DFT results

[rVV10] AlB2-type VB2 (space group P6/mmm): elastic constant C33 = 473 GPa, elastic constant C44 = 223 GPa, elastic constant C66 = 278 GPa
[optB88-vdW] chalcopyrite CuGaTe2: elastic constant C33 = 67.4 GPa, elastic constant C44 = 31.6 GPa, elastic constant C66 = 32.3 GPa
[r2SCANh] β-BFe (space group #62): elastic constant C33 = 376 GPa, elastic constant C44 = 167 GPa, elastic constant C66 = 193 GPa
[r2SCAN+D3] wurtzite BeO (space group P63mc): elastic constant C33 = 512 GPa, elastic constant C44 = 150 GPa, elastic constant C66 = 171 GPa; vs experiment: C33 = 494 GPa (bromellite), C44 = 153 GPa (bromellite, 298 K), C66 = 167 GPa (from X-ray data)
[r2SCAN+D4] B2 CdTm: elastic constant C33 = 90.5 GPa, elastic constant C44 = 52.9 GPa, elastic constant C66 = 52.9 GPa
[r2SCAN0] EuIrGe3 (space group I4mm): elastic constant C33 = 185 GPa, elastic constant C44 = 43.2 GPa, elastic constant C66 = 46.5 GPa
[PBE+D3] K2NiF4-type O4RuSr2: elastic constant C33 = 244 GPa, elastic constant C44 = 62.6 GPa, elastic constant C66 = 58.6 GPa; vs experiment: C33 = 257.2 GPa (tetragonal layered perovskite, single crystal, 4 K, resonant ultrasound spectroscopy), C44 = 69.5 GPa (tetragonal layered perovskite, single crystal, 4 K, resonant ultrasound spectroscopy), C66 = 65.5 GPa (tetragonal layered perovskite, single crystal, 4 K, resonant ultrasound spectroscopy)
[r2SCAN+D3] CdI2-type Br2Co (remark: D3 may have made this false): elastic constant C33 = 26.2 GPa, elastic constant C44 = 6.3 GPa, elastic constant C66 = 22.9 GPa
[LAK] CeRhIn5 (space group P4/mmm): elastic constant C33 = 116 GPa, elastic constant C44 = 37.9 GPa, elastic constant C66 = 35.9 GPa; vs experiment: C33 = 141.4 GPa (tetragonal HoCoGa5 type, single crystal, 300 K, resonant ultrasound spectroscopy), C44 = 43.4 GPa (tetragonal HoCoGa5 type, single crystal, 300 K, resonant ultrasound spectroscopy), C66 = 41.8 GPa (tetragonal HoCoGa5 type, single crystal, 300 K, resonant ultrasound spectroscopy)
[r2SCAN+D3] AuGa2 (space group Fm-3m): elastic constant C33 = 114 GPa, elastic constant C44 = 24.8 GPa, elastic constant C66 = 24.8 GPa
[optB88-vdW] BaMgF4 (space group Cmc21): elastic constant C33 = 97.9 GPa, elastic constant C44 = 23.2 GPa, elastic constant C66 = 31.8 GPa
[HSE06] rocksalt CaSe (space group #225): elastic constant C33 = 111 GPa, elastic constant C44 = 28.9 GPa, elastic constant C66 = 28.9 GPa
[r2SCANh] Ni2O4Si spinel: elastic constant C33 = 386 GPa, elastic constant C44 = 111 GPa, elastic constant C66 = 111 GPa; vs experiment: C44 = 106 GPa (spinel, single crystal, 298 K)
[r2SCAN+D3] alpha-Dy: elastic constant C33 = 88.8 GPa, elastic constant C44 = 28.0 GPa, elastic constant C66 = 28.6 GPa; vs experiment: C33 = 78.71 GPa (α, hcp, single crystal, 298 K, adiabatic), C44 = 24.3 GPa (single crystal), C66 = 26.4 GPa (hexagonal, single crystal, 4.2 K)
[LDA] double hexagonal close-packed La: elastic constant C33 = 69.3 GPa, elastic constant C44 = 17.2 GPa, elastic constant C66 = 19.8 GPa
[PBEsol] α-NiS: elastic constant C33 = 246 GPa, elastic constant C44 = 11.7 GPa, elastic constant C66 = 24.8 GPa
[HSEsol] AlB2-type HfB2 (space group P6/mmm): elastic constant C33 = 498 GPa, elastic constant C44 = 292 GPa, elastic constant C66 = 297 GPa
[BEEF-vdW] diopside (CaMgSi2O6) (space group C2/c): elastic constant C33 = 255 GPa, elastic constant C44 = 76.0 GPa, elastic constant C66 = 65.0 GPa
[PBE+D3] titanite (CaO5SiTi) (space group #15): elastic constant C33 = 240 GPa, elastic constant C44 = 50.0 GPa, elastic constant C66 = 65.1 GPa
[rVV10] gray As: elastic constant C33 = 32.4 GPa, elastic constant C44 = 26.7 GPa, elastic constant C66 = 36.9 GPa; vs experiment: C33 = 59.11 GPa (295 K, quoted from Pace et al.), C44 = 22.6 GPa (α-As), C66 = 50 GPa (single crystal, ultrasonic pulse echo)
[HSE06] hemimorphite (Zn4Si2O7(OH)2·H2O): elastic constant C33 = 120 GPa, elastic constant C44 = 18.7 GPa, elastic constant C66 = 25.1 GPa
[BEEF-vdW] AgAuTe4 (space group P2/c): elastic constant C33 = 64.4 GPa, elastic constant C44 = 12.2 GPa, elastic constant C66 = 19.9 GPa
[OFR2] Pt (space group Fm-3m): elastic constant C33 = 343 GPa, elastic constant C44 = 61.3 GPa, elastic constant C66 = 61.3 GPa; vs experiment: C44 = 76.5 GPa (fcc)
[PBE0] LiYF4 (space group I41/a): elastic constant C33 = 166 GPa, elastic constant C44 = 41.1 GPa, elastic constant C66 = 26.3 GPa; vs experiment: C33 = 156 GPa (tetragonal, single crystal, 298 K), C44 = 40.9 GPa (tetragonal, single crystal, 298 K), C66 = 17.7 GPa (ultrasonic)
[BEEF-vdW] Nb: elastic constant C33 = 238 GPa, elastic constant C44 = 19.3 GPa, elastic constant C66 = 19.3 GPa; vs experiment: C44 = 28.7 GPa (bcc, 298 K)
[SCAN] PbAlO(BO3) (space group Pnma): elastic constant C33 = 160 GPa, elastic constant C44 = 95.0 GPa, elastic constant C66 = 62.6 GPa
[r2SCAN] C (space group Fd-3m): elastic constant C33 = 1116 GPa, elastic constant C44 = 590 GPa, elastic constant C66 = 590 GPa; vs experiment: C44 = 575.8 GPa (diamond, single crystal, 298 K)
[r2SCAN+D4] chalcopyrite P2SnZn: elastic constant C33 = 117 GPa, elastic constant C44 = 57.9 GPa, elastic constant C66 = 57.6 GPa
[B3LYP] rock-salt CsH (space group Fm-3m): elastic constant C33 = 19.4 GPa, elastic constant C44 = 6.1 GPa, elastic constant C66 = 6.1 GPa
[PBEsol] MgAl2O4 spinel (space group Fd-3m): elastic constant C33 = 265 GPa, elastic constant C44 = 142 GPa, elastic constant C66 = 142 GPa; vs experiment: C44 = 157.58 GPa (spinel, single crystal, 298 K)
[r2SCAN+rVV10] marshite (CuI): elastic constant C33 = 59.2 GPa, elastic constant C44 = 22.5 GPa, elastic constant C66 = 22.5 GPa; vs experiment: C44 = 18.2 GPa (sphalerite)
[r2SCAN+rVV10] B6Eu (space group #221): elastic constant C33 = 460 GPa, elastic constant C44 = 73.2 GPa, elastic constant C66 = 73.2 GPa; vs experiment: C44 = 60 GPa (single crystal, 200 K, ultrasonic)